First-principles data

compound & space group & functional & remark & result & observed \\
\hline
CrZn$_3$N$_4$ & Pmn2$_1$ & r2SCAN meta-GGA & - & shear modulus 69 GPa; Young's modulus 182 GPa & - \\
magnesium hafnate(0001) & R3c & r2SCAN meta-GGA & may be polar & surface energy 1.93 J/m2 & - \\
Co3Ga2Sb2 & Immm & PBEsol+DMFT at 600 K with a fixed double counting, paramagnetic & - & paramagnet's gap by DMFT 0.0 eV; mass enhancement by DMFT 1.53; electronic heat capacity coefficient γ by DMFT, per formula unit 22.7 mJ/(mol K²); largest instantaneous local moment along one axis by DMFT 1.38 μB; paramagnet's largest lasting local moment along one axis by DMFT 0.33 μB & - \\
Al$_3$PtSc$_3$Si$_2$ & P$\bar{6}$2m & r2SCAN meta-GGA & - & formation energy -0.93 eV/atom & - \\
delafossite cuprous ferrite & R$\bar{3}$m & G0W0@HSE06 & - & least direct gap within one spin by G0W0 from HSE06 1.95 eV; splitting of the conduction edge between the spins by G0W0 from HSE06 0.00 eV; band gap by G0W0 from HSE06 1.76 eV; splitting of the valence edge between the spins by G0W0 from HSE06 0.00 eV & band gap = 1.5 eV (p-type) \\
Ca2Fe7O11 & C2/m & r2SCAN meta-GGA & - & shear modulus 78 GPa; Young's modulus 205 GPa & - \\
Cd$_4$HgS$_5$ & R3m & HSE06+D3 & - & calculated least direct gap 1.58 eV; density 5.48 g/cm³; energy above competing phases 4 meV/atom & Cd4HgS5 (phase not stated): density = 5.492 g/cm³ (orthorhombic, calculated from X-ray cell) \\
silver hexafluorotantalate & P4$_2$/mcm & r2SCAN+rVV10 & - & volume 14.3 Å³/atom & volume = 14.98 Å³/atom (diffraction) \\